- Cd2TeSe [P-4m2], Te vacancy: HSE (remark: further charges may be stable) transition level above valence band (+2/0) 0.96 eV, transition level below conduction band (+2/0) 0.40 eV
- Ba₄Y₂Cu₅FeO₁₄(010) slab [Cmmm], top layer 2 Ba, then 2 O: r²SCAN work function 1.54 eV
- Ca₂RhB [R3m]: r2SCAN+rVV10 exfoliation energy 84.3 meV/Å², exfoliation energy 246 meV/atom, layer states at Fermi level 0.54 per eV per atom, layer work function 3.60 eV, layer thickness between outermost nuclei 3.93 Å
- CuAlTeS [Cc], Te vacancy: HSE transition level above valence band (+2/0) 0.55 eV, transition level below conduction band (+2/0) 1.94 eV, transition level above valence band (0/-1) 1.56 eV, transition level below conduction band (0/-1) 0.93 eV
- V2Ru3Zn [P4/mmm], (101) surface, ending in VRu over RuZn: r²SCAN surface energy 2.90 J/m2
- kesterite Cu₂ZnGeTe₄, tellurium monovacancy (V_Te), in the growth that favours it most: r2SCAN+rVV10 with HSE06 band edges (remark: further charges may be stable) formation energy with Fermi level at valence band top (charge 0) 1.90 eV
- Cu2ZnO4 [Fd-3m], (111) surface, ending in Zn over 3 O, from the bulk band edges: HSE electron affinity 6.97 eV
- Ge₂SiO₆ [C2/c], antimony at the germanium position (Sb_Ge): r2SCAN with HSE06 band edges zero phonon line (hole capture at charge 0) 3.24 eV, relaxation energy (hole capture at charge 0) 1.88 eV, mean phonon energy (hole capture at charge 0) 55 meV, classical barrier to nonradiative capture (hole capture at charge 0) 0.25 eV, emission peak if radiative (hole capture at charge 0) 1.36 eV, emission width at 300 K (hole capture at charge 0) 0.85 eV
- C₂₀H₄F₁₀O₆ [P2₁/c]: r2SCAN+rVV10 energy above hull 429 meV/atom, cohesive energy 5.34 eV/atom, density 1.89 g/cm³
- Ba₃Y₂Cu₂PtO₁₀ [C2/m]: r²SCAN volume 14.4 Å³/atom [measured: volume 14.38 Å³/atom (diffraction)]
- Mg5AgIn4 [P4/mmm], (105) surface, ending in Mg5AgIn4 over Mg5AgIn4: r²SCAN tensile surface stress averaged over directions 1.4 N/m
- Co4Al3Si [P4/mmm], (100) surface, ending in Al3Si over 4 Co: r²SCAN work function 3.98 eV
- P₂N₆H₁₀S [P2₁/c], bromine at the sulfur position (Br_S), in equilibrium with the phases into which the crystal would decompose: r2SCAN+rVV10 with HSE06 band edges formation energy with Fermi level in mid gap 1.86 eV
- MgTa₂Ir₃Sb₃ [Cc], iridium monovacancy (V_Ir), site 4a at 0.36 0.41 0.11: r2SCAN with HSE06 band edges zero phonon line (hole capture at charge 0) 1.30 eV, relaxation energy (hole capture at charge 0) 0.11 eV, emission peak if radiative (hole capture at charge 0) 1.20 eV, emission width at 300 K (hole capture at charge 0) 0.17 eV
- murdochite-type Mg₆MnO₈(100) slab, top layer O, then Mg₄O₂, from the bulk band edges: r2SCAN+U electron affinity 2.64 eV
- monoclinic HfO₂, magnesium-lithium pair (Mg_Hf–Liᵢ): HSE metastable transition level above valence band (0/-1) 0.67 eV, metastable transition level below conduction band (0/-1) 5.02 eV